Calculated properties

| compound | symmetry | case | theory | remark | result | lab value |
|---|---|---|---|---|---|---|
| rhombohedral KInO₂ (potassium indium oxide) | R3̄m, No. 166 | - | MS-PBEl | - | V/N 15 Å^3/atom | - |
| rhombohedral Y₆IrO₁₂ (yttrium iridium oxide) | R3̄, No. 148 | +4.5% uniaxial deformation along [0001], cell otherwise fixed | PBEsol | - | calculated energy band gap 0.4 eV | - |
| cubic Al | Pm3̄n, No. 223 | - | r²SCAN | - | V/N 16 Å^3/atom | Al (Fm-3m): volume = 16.60 Å³/atom (diffraction) |
| cubic Mo-Pt-Ag-Al compound MoPtAgAl | F4̄3m, No. 216 | - | PET-OMat-S (machine-learned potential) | doubtful: the cell is unstable against strain in DFT | C11 157.4 GPa; C12 175.6 GPa; C44 77.78 GPa | - |
| trigonal Pb₂Zn₄SSe₅ | P3m1, No. 156 | - | B3PW91 | - | calculated minimum vertical band gap 1.955 eV | - |
| tetragonal W₂B (tungsten boride) | I4/mcm, No. 140 | uniaxial strain ∥ [001]: -2.25% | MS-PBEl | - | density of states N(E) averaged over approximately EF ± 0.2 eV 0.580 states/eV per atom | - |
| tetragonal Hf₂IrSi₂ (hafnium iridium silicide) | P4/mbm, No. 127 | under +3% shear between [100] and [001] | PBEsol | - | calculated energy band gap 0.0 eV | - |
| hexagonal SiO₂ | P6₃22, No. 182 | - | PBEsol | - | lowest Γ-point phonon frequency excluding acoustic modes (imaginary reported as negative) -25.06 cm-1; direction-averaged optical dielectric constant 2.163; n_avg (long-wavelength limit, mean over directions) 1.471; ne − no 0.005 | SiO2 (phase not stated): electronic permittivity = 2.3 (from n squared); SiO2 (quartz, P3121): refractive index = 1.547 (at 589 nm, mean over directions), size of the birefringence = 0.00911 (single crystal, at 589 nm) |
| hexagonal Au-Cu-In compound AuCu₆In | P6̄m2, No. 187 | - | PBEsol | - | density of states N(E) averaged over approximately EF ± 0.2 eV 0.235 states/eV per atom | - |
| tetragonal LaNiAs₂ (lanthanum nickel arsenide) | P4/nmm, No. 129 | - | HISS+SOC | - | calculated energy band gap 0.0 eV | - |
| trigonal ZrNbCAs | P3̄m1, No. 164 | P3̄m1-type order, 15% pairs of dissimilar atoms | PBEsol | - | ΔHf -0.9 eV atom⁻¹ | - |
| monoclinic LiMnI₄ (lithium manganese iodide) | P2/m, No. 10 | - | r²SCAN | - | net magnetic moment μ 0.7 μ_B/atom | - |
| MoSi2-type Au₂Al | I4/mmm, No. 139 | - | PET-MAD-S 1.6 (machine-learned potential) | - | V/N 16 Å^3/atom | - |
| trigonal Rh-Sn compound RhSn₄ | P3₁21, No. 152 | - | PBEsol | - | V/N 23 Å^3/atom | - |
| CoAs | P63/mmc | - | rSCAN | doubtful: it includes the strain energy of another functional's geometry | ΔHf -0.2 eV atom⁻¹ | CoAs (Pnma): formation enthalpy = -40.6 kJ/mol (298.15 K) |
| orthorhombic ScNbO₄ (scandium niobium oxide) | Cmmm, No. 65 | +1.6% uniaxial deformation along [100], cell otherwise fixed | PBEsol | - | calculated energy band gap 2.1 eV | unstrained ScNbO4 (monoclinic wolframite-type, P2/c): band gap = 4.8 eV (powder, UV-vis diffuse reflectance) |
| monoclinic RuCu₂O₂F₄ | C2/m, No. 12 | constrained to the RuAg₂O₂F₄ lattice | SOGGA11-X | - | strong-absorption onset (α = 10 μm⁻¹) 3.157 eV; R(589 nm) 21.26 %; refractive index at 589 nm 2.712; extinction coefficient at 589 nm 0.000; refractive index at 193 nm 1.579; extinction coefficient at 193 nm 0.571 | - |
| monoclinic Ca₄H₆BrCl | C2/m, No. 12 | uniaxial strain ∥ [010]: -1.5% | HSE06 | - | calculated energy band gap 2.6 eV | - |
| PuSe2 | P4/nmm | +1.5% biaxial strain in the (001) plane | r²SCAN | - | net magnetic moment μ 1.6 μ_B/atom | - |
| monoclinic Ga₂Si₂O₇ | C2/m, No. 12 | uniaxial strain ∥ [001]: -3.6% | r²SCAN | - | longest Si–X distance (X = first-shell neighbor) 1.630 Å; mean transverse normal strain 1.163 % | - |
| Ni3Zn | I4/mmm | - | LDA | - | net magnetic moment μ 0.2 μ_B/atom | - |
| 211 MAX phase V₂AlC | - | -0.8% equibiaxial strain in (112̄0) | r²SCAN | - | density of states N(E) averaged over approximately EF ± 0.2 eV 0.533 states/eV per atom; strain energy per atom 1.916 meV atom⁻¹; direction-averaged in-plane stress σip (positive for tension) -3.252 GPa | - |
| rhombohedral Ag-Cu compound AgCu | R3̄m, No. 166 | - | MACE-MPA-0 (machine-learned potential) | - | B0 103 GPa | - |
| ZrPdCuIn | F-43m | on the lattice of TiPdCuIn | LDA (VWN) | - | calculated energy band gap 0.0 eV | - |
| tetragonal ordered Si₀.₁₂₅Ge₀.₈₇₅ | P4̄m2, No. 115 | pressurized to 1.5 GPa | B3PW91 | - | calculated minimum vertical band gap 1.522 eV | - |
| monoclinic MgGa₂Se₂S₂ | C2, No. 5 | - | WC | - | calculated minimum vertical band gap 1.522 eV | - |
| rhombohedral Sr₃V₂O₈ (strontium vanadium oxide) | R3̄m, No. 166 | (101̄0) biaxial strain, ε∥ = +2%, ε⊥ = 0 | PBEsol | - | calculated minimum vertical band gap 3.718 eV | unstrained Sr3V2O8 (R-3m): optical gap = 3.75 eV (powder, diffuse reflectance edge) |
| tetragonal YbMn₂Ge₂ (ytterbium manganese germanide) | I4/mmm, No. 139 | +0.8% equibiaxial strain in (001) | LDA+SOC | not the ground state; 4f levels left out | calculated energy band gap 0.0 eV | - |
| tetragonal Pt-In compound PtIn₃ | I4/mmm, No. 139 | - | HSE12 | doubtful: the cell is unstable against strain in DFT | C11 87.80 GPa; C12 92.28 GPa; C13 64.95 GPa; C33 120.5 GPa; C44 -30.02 GPa | - |
| tetragonal NdPd₂Ge₂ (neodymium palladium germanide) | I4/mmm, No. 139 | - | PBEsol+SOC | - | density of states N(E) averaged over approximately EF ± 0.2 eV 1.688 states/eV per atom; largest atomic spin magnetic moment 3.025 μ_B; largest absolute orbital contribution to an atom's magnetic moment 2.926 μ_B | - |
| rhombohedral Rb₂KHg₃Sb₂ (rubidium potassium mercury antimonide) | R3̄m, No. 166 | - | r²SCAN | - | V/N 35 Å^3/atom | - |
| tetragonal Sc₂MnAgC (scandium manganese silver carbide) | P4/mmm, No. 123 | under +2.25% shear between [001] and [110] | revTPSS | - | density of states N(E) averaged over approximately EF ± 0.4 eV 0.613 states/eV per atom; largest atomic spin magnetic moment 2.733 μ_B; strain energy per atom 1.561 meV atom⁻¹; shear stress τ 1.379 GPa | - |